| Compound | Space group | expt. | Method | Remark | Maximum zone-center phonon frequency (no LO-TO splitting) [cm⁻¹] |
|---|---|---|---|---|---|
| Sc2TiO5 | Pnma | - | DFT-r2SCAN | without LO-TO splitting | 714 |
| YAG (Y3Al5O12) | Ia-3d | highest zone-centre phonon = 857 cm⁻¹ (garnet, powder, 300 K, Raman spectroscopy) | DFT-r2SCAN | without LO-TO splitting | 867 |
| Ca3Al2Si3O12 | Ia-3d | - | r2SCAN0 | without LO-TO splitting | 1040 |
| Sr3VO6 | Cmc21 | - | DFT-r2SCAN | without LO-TO splitting | 849 |